First-principles data

When Tl2LiAgBr2Cl2 in No. 25 (in the Cs2LiAgBr2Cl2 lattice) is calculated with CAM-B3LYP, the onset energy of strong light absorption (abs. coeff. 10/μm) is 6.791 eV, the reflectance R at λ = 589 nm is 8.075 %, the refractive index at 589 nm is 1.794, the extinction coefficient at 589 nm is 0.000, the refractive index at 193 nm is 2.242 and the extinction coefficient at 193 nm is 0.000. We ran PBEsol on UPd2Si2 in I4/mmm and found that its cell volume per atom is 16 A^3/atom. Experiment gives it a volume of 17.67 Å³/atom (diffraction).